Computed values

Li2Ba2BiSb (lithium barium bismuth antimonide) in Imma, no. 74 ((001) plane strained biaxially by -2%) was studied in MACE-MPA-0 (machine-learned potential), where its atomic volume equals 31.2 Å³/atom.
Within rVV10, C28H24N2O4S4 in P-1, no. 2 (under 0.5 GPa pressure) (remark: doubtful: the cell isn't fully relaxed) is found to have an atomic volume of 9.7 Å³/atom. In the lab, C28H24N2O4S4 (P-1) at ambient pressure shows a volume of 10.78 Å³/atom (296 K, diffraction).